DFT results

compound  symmetry  system  measured  functional  remark  result
Sr2RuAlO6  Fm-3m  +1% biaxial strain in the (001) plane  -  hybrid DFT (HSE06)  not the ground state  computed band gap 1.80 eV
BaCdTiSe4  P4/nbm  -  -  DFT-PBEsol  -  min. optical phonon freq. at Γ (imag. as negative) 25.77 1/cm; mean high-frequency relative permittivity 6.226; direction-averaged n(0) 2.495; signed birefringence (n_ε − n_ω) 0.051
chalcostibite CuSbS2  -  external pressure of 6 GPa  CuSbS2 (Pnma) at ambient pressure: band gap 1.5 eV  hybrid DFT (HSE06)  -  computed band gap 1.52 eV
PtPd3  Cmmm  -  -  WC  -  ΔE_f -0.02 eV atom⁻¹
Ta4NiCo  I422, tetragonal  uniaxial strain ε = +1% along [001]  -  DFT (LDA)  -  average volume per atom 14.9 A^3/atom
TiTaMoAl  Pmmm, orthorhombic  -  -  DFT-PBEsol  doubtful: it relaxed to a cell whose proportions differ from the given one's by over 8%; without LO-TO splitting  ω_max(Γ) 363 1/cm
β-As2Te3  R-3m  -  As2Te3 (monoclinic, C2/m): band gap 1.0 eV (0 K)  HSE06+D3(BJ)  -  computed minimum direct band gap 0.276 eV
Hg3Te2Cl2  I213  -  band gap 2.63 eV (295 K, absorption edge)  PBE0-1/3+SOC  -  computed band gap 3.96 eV